DFT results

1. L11 CuNi, gap: HSE06, wavelength: 248, period: 100, width: 30, height: 150: PBEsol, with independent particles thin-film refractive index (n) at λ = 248 nm 1.98, film extinction coefficient at 248 nm 1.42
2. Bi3Sc4 in I-43d: r2SCAN+rVV10 E_f -0.77 eV atom⁻¹
3. SmFe2Ge2 in I4/mmm: r2SCAN meta-GGA orientationally averaged coefficient of linear thermal expansion αL at 300 K from fully quasiharmonic r²SCAN calculations 13.6 ppm/K, absolute ratio of negative- to positive-Grüneisen mode contributions to thermal expansion at 300 K, calculated with r²SCAN 0.00 %
4. gamma-O9S3: r2SCAN+rVV10 V/N 13.5 Å³/atom; vs lab value: volume = 14.49 Å³/atom (diffraction)
5. AuCsTe in Pmma: rev-vdW-DF2 calculated smallest direct band-gap energy Eg,dir 1.15 eV
6. Cu2ZnSiS4 in Pmn21: HSE06 with independent particles electronic dielectric constant ε∞ (HSE06, IPA) 5.78, HSE06 absorption coefficient at 248 nm 54.32 per μm
7. SnYZr2 in Cmcm: r2SCAN meta-GGA middle principal plasma frequency normalised by the highest 0.71, solar absorptance of a flat surface 46 %, light transmittance τv of a layer of thickness 10 nm under daylight illumination 23 %, −Re(ε)/Im(ε) at a wavelength of 633 nm 0.00, reflectivity at 633 nm 50 %, difference in %R between polarizations (λ = 633 nm) 6 points
8. Ga7Pb2 in P-31m: r2SCAN meta-GGA ρ 7.69 g/cc, energy relative to competing phases 212 meV per atom, cohesive energy per atom 2.62 eV atom⁻¹, DOS at the Fermi level 0.43 per eV per atom
9. palmierite-type O8Sr3V2: PBE0 net magnetic moment μ 0.00 μB/atom
10. C3N6Sm2 in C2/m: a fit to the RPA's screening (on r2SCAN's bands) reciprocal screening length 1.34 Å⁻¹
11. O7Pt2Sc2 in Fd-3m: r2SCAN, quasi-harmonic to first order c-axis CTE at 300 K (r2SCAN) 7.3 ppm/K
12. Mo5Ta6Ti in Cmmm: the bands' velocities (r2SCAN, with PBEsol's spin-orbit correction) Drude plasma frequency from r2SCAN, SOC-corrected where applicable 5.10 eV
13. O6Sr2TeZn in I4/m: r2SCAN+U ρ 6.14 g/cc
14. S2Sb4Se in R-3m: r2SCAN+rVV10 ρ 5.53 g/cc, energy relative to competing phases 70 meV per atom, cohesive energy per atom 3.01 eV atom⁻¹, DOS at the Fermi level 0.03 per eV per atom
15. CaMgO4Si olivine: AMSET without the carriers' screening of phonons (r2SCAN's bands fitted to HSE06's, with spin-orbit coupling) electron mobility at 600 K (AMSET) 12 cm²/(V s), (S²σ)_max (n-type, T = 600 K, AMSET) 1.4 μW/(cm K²), n-type Seebeck coefficient S (10¹⁹ cm⁻³, 600 K, AMSET) -253 μV/K, peak n-type ZT at 600 K with an assumed lattice thermal conductivity 0.08, μe (AMSET, 600 K, second-best axis) 13 cm²/(V s), intrinsic electron–polar-phonon scattering rate at 600 K 291.6 per ps
16. kotulskite (PdTe) in P6_3/mmc, (21-30)-oriented surface: r2SCAN meta-GGA surface formation energy 0.50 J/m²
17. BaZn in Pnma: r2SCAN meta-GGA net magnetic moment μ 0.00 μB/atom
18. Ba2O7Ta2 in Cmcm: r2SCAN, of the electrons alone, at long wavelengths birefringence 0.117, refractive index (RI) 2.078
19. C2O4Sn in C2/c: HSE06 hybrid DFT calculated VBM–CBM gap 3.82 eV
20. NSiY3 in Cmcm: r2SCAN meta-GGA V/N 20.9 Å³/atom
21. Fe7Pt6 in R-3m: r2SCAN meta-GGA compression modulus 211 GPa
22. Ag3FeO8V2 in C2/c: r2SCAN+U V/N 12.8 Å³/atom; vs lab value: volume = 12.84 Å³/atom (293 K, diffraction)
23. SSeZn2 in P-4m2: r2SCAN+rVV10 ρ 4.82 g/cc, energy relative to competing phases 10 meV per atom, cohesive energy per atom 3.18 eV atom⁻¹
24. rhodochrosite (CMnO3), temperature: 300: r2SCAN+U four-phonon contribution to the total scattering rate of heat-carrying phonons at 300 K (BTE, r2SCAN+U) 10.4 %, phonon mean free path at 50% cumulative lattice thermal conductivity at 300 K (BTE, r2SCAN+U) 14.6 nm